Formation energy: calculated and measured

### NbOCl2 (C2)
| source | value | notes |
|---|---|---|
| vdW-DF-cx | -1.957 eV/atom | calculated |
| vdW-DF2 | -2.13 eV/atom | calculated |
| r2SCAN+rVV10 | -2.127 eV/atom | calculated |
| r2SCAN+D4 | -2.125 eV/atom | calculated |
| rev-vdW-DF2 | -1.988 eV/atom | calculated |
| r2SCAN | -2.078 eV/atom | calculated |
| expt. | -185 kcal/mol, or -2.01 eV/atom | formation enthalpy |
| expt. | -185.1 kcal/mol, or -2.007 eV/atom | formation enthalpy, 298 K |

### α-SbBr3
| source | value | notes |
|---|---|---|
| r2SCAN+rVV10 | -0.661 eV/atom | calculated |
| r2SCAN+D3 | -0.666 eV/atom | calculated |
| expt. | -260 kJ/mol, or -0.674 eV/atom | formation enthalpy, 298 K |

### nickelbischofite (NiCl2·6H2O)
| source | value | notes |
|---|---|---|
| r2SCAN+U+rVV10 | -1.099 eV/atom | calculated |
| expt. | -505.8 kcal/mol for NiCl2(H2O)6, or -1.044 eV/atom | formation enthalpy, 298 K |
| expt. | -502.67 kcal/mol for NiCl2(H2O)6, or -1.038 eV/atom | formation enthalpy, 298.15 K |

### Fe3O4 (Fd-3m)
| source | value | notes |
|---|---|---|
| PBEsol | -1.208 eV/atom | calculated |
| expt. | -1118.4 kJ/mol, or -1.6559 eV/atom | formation enthalpy, magnetite, 298.15 K |
| expt. | -1117.1 kJ/mol, or -1.654 eV/atom | formation enthalpy, magnetite, 298 K |

### Mg3Bi2 (P-3m1)
| source | value | notes |
|---|---|---|
| HSE06+D3 | -0.321 eV/atom | calculated |
| expt. | -150 kJ/mol, or -0.32 eV/atom | formation enthalpy, 298 K, thermochemical tables |
| expt. | -126.8 kJ/mol, or -0.2628 eV/atom | formation enthalpy |
| expt. | -132 kJ/mol, or -0.273 eV/atom | formation enthalpy, 298 K, Knudsen effusion mass spectrometry |
| expt. | -155 kJ/mol, or -0.321 eV/atom | formation enthalpy, La2O3 type (D5_2), 298 K |

### Ni3Sn-type LaAl3
| source | value | notes |
|---|---|---|
| revPBE | -0.446 eV/atom | calculated |
| HSE06 | -0.533 eV/atom | calculated |
| LDA | -0.438 eV/atom | calculated |
| PBEsol | -0.444 eV/atom | calculated |
| PBE+D3 | -0.429 eV/atom | calculated |
| r2SCAN | -0.481 eV/atom | calculated |
| PBE0 | -0.548 eV/atom | calculated |
| RPA, on the r2SCAN structure | -0.49 eV/atom | calculated |
| expt. | -176 kJ/mol, or -0.456 eV/atom | formation enthalpy, powder, direct calorimetry |

### AgIO3 (Pca21)
| source | value | notes |
|---|---|---|
| PBEsol | -0.331 eV/atom | calculated |
| LDA | -0.496 eV/atom | calculated |
| PBE | -0.274 eV/atom | calculated |
| r2SCAN | -0.351 eV/atom | calculated |
| HSE06 | -0.24 eV/atom | calculated |
| revPBE+D3 | -0.214 eV/atom | calculated |
| PBE0 | -0.216 eV/atom | calculated |
| BLYP | -0.232 eV/atom | calculated |
| expt. | -41.7 kcal/mol, or -0.362 eV/atom | formation enthalpy, 298 K |

### K2TiCl6 (Fm-3m)
| source | value | notes |
|---|---|---|
| LDA | -2.001 eV/atom | calculated |
| SevenNet-l3i5 (machine-learned potential) | -1.831 eV/atom | calculated |
| expt. | -1747 kJ/mol, or -2.012 eV/atom | formation enthalpy |
| expt. | -1761 kJ/mol, or -2.028 eV/atom | formation enthalpy, powder, 298.15 K, National Bureau of Standards evaluation of thermochemical measurements |

### matlockite PbFCl
| source | value | notes |
|---|---|---|
| PBE | -1.8 eV/atom | calculated |
| SevenNet-l3i5 (machine-learned potential) | -1.839 eV/atom | calculated |
| revPBE+D3(BJ) | -1.957 eV/atom | calculated |
| LDA | -1.993 eV/atom | calculated |
| expt. | -534.7 kJ/mol, or -1.847 eV/atom | formation enthalpy, 298 K |
| expt. | -534 kJ/mol, or -1.84 eV/atom | formation enthalpy, tetragonal |

### Ca(H2PO2)2 (C2/c)
| source | value | notes |
|---|---|---|
| r2SCAN+rVV10 | -1.636 eV/atom | calculated |
| r2SCAN | -1.618 eV/atom | calculated |
| expt. | -1752.7 kJ/mol, or -1.6514 eV/atom | formation enthalpy, single crystal, 298 K |

### zircon-type HfSiO4
| source | value | notes |
|---|---|---|
| HSE06 | -3.307 eV/atom | calculated |
| MS1 | -3.299 eV/atom | calculated |
| LDA | -3.625 eV/atom | calculated |
| OFR2 | -3.271 eV/atom | calculated |
| r2SCAN | -3.457 eV/atom | calculated |
| PW91 | -3.269 eV/atom | calculated |
| r2SCAN+D3(BJ)-ATM | -3.482 eV/atom | calculated |
| r2SCANh | -3.485 eV/atom | calculated |
| expt. | -2050.6 kJ/mol, or -3.5422 eV/atom | formation enthalpy, hafnon (zircon structure), 298 K, drop solution calorimetry |
| expt. | -2050 kJ/mol, or -3.542 eV/atom | formation enthalpy, powder, 298 K, drop solution calorimetry |

### TaCr2 (Fd-3m)
| source | value | notes |
|---|---|---|
| HSE06 | 0.591 eV/atom | calculated |
| MS-PBEl | 0.025 eV/atom | calculated |
| r2SCAN | 0.057 eV/atom | calculated |
| PBE | -0.119 eV/atom | calculated |
| PBEsol | -0.12 eV/atom | calculated |
| MACE-MPA-0 (machine-learned potential) | -0.13 eV/atom | calculated |
| r2SCAN+rVV10 | 0.043 eV/atom | calculated |
| LDA | -0.105 eV/atom | calculated |
| expt. | -27 kJ/mol, or -0.0932 eV per atom | formation enthalpy, at 298 K, from earlier thermochemical measurements |
| expt. | -27 kJ/mol, or -0.0933 eV/atom | formation enthalpy, cubic, 298 K |

### Ca3(PO4)2 (P21/c)
| source | value | notes |
|---|---|---|
| r2SCAN | -3.11 eV/atom | calculated |
| expt. | -4109.9 kJ/mol, or -3.2766 eV/atom | formation enthalpy, α, single crystal, 298 K |
| expt. | -4137.6 kJ/mol, or -3.2987 eV/atom | formation enthalpy, α, 298 K |

### BiI3-type SmI3
| source | value | notes |
|---|---|---|
| r2SCAN+rVV10 | -1.619 eV/atom | calculated |
| expt. | -153.4 kcal/mol, or -1.663 eV/atom | formation enthalpy, 298 K |
| expt. | -640 kJ/mol, or -1.66 eV/atom | formation enthalpy |
| expt. | -648 kJ/mol, or -1.68 eV/atom | formation enthalpy, 298 K |
| expt. | -148.2 kcal/mol, or -1.607 eV/atom | formation enthalpy, 298 K |

### HgCl2 (Pnma)
| source | value | notes |
|---|---|---|
| rVV10 | -0.745 eV/atom | calculated |
| BEEF-vdW, with its ensemble's spread | -0.697 eV/atom | calculated |
| revPBE+D3 | -0.73 eV/atom | calculated |
| HSE06 | -0.738 eV/atom | calculated |
| r2SCAN | -0.796 eV/atom | calculated |
| vdW-DF2 | -0.685 eV/atom | calculated |
| LDA | -0.768 eV/atom | calculated |
| vdW-DF3-opt2 | -0.754 eV/atom | calculated |
| expt. | -224.3 kJ/mol, or -0.7749 eV/atom | formation enthalpy, 298.15 K |
| expt. | -55 kcal/mol, or -0.795 eV/atom | formation enthalpy, HgCl2 type, 298 K |
| expt. | -53.6 kcal/mol, or -0.775 eV/atom | formation enthalpy, 298 K |
| expt. | -230.1 kJ/mol, or -0.7949 eV/atom | formation enthalpy, orthorhombic, 298 K |

### YAu2 (I4/mmm)
| source | value | notes |
|---|---|---|
| PBE | -0.88 eV/atom | calculated |
| HSE06 | -0.884 eV/atom | calculated |
| r2SCAN | -0.919 eV/atom | calculated |
| PBEsol | -0.876 eV/atom | calculated |
| LDA | -0.907 eV/atom | calculated |
| PET-OMATPES (a learned potential that was trained on r2SCAN), at its own relaxed structure and not DFT's | -0.933 eV/atom | calculated |
| revPBE+D3 | -0.855 eV/atom | calculated |
| PBE0 | -0.884 eV/atom | calculated |
| expt. | -253.8 kJ/mol, or -0.8768 eV/atom | formation enthalpy, high-temperature direct synthesis calorimetry |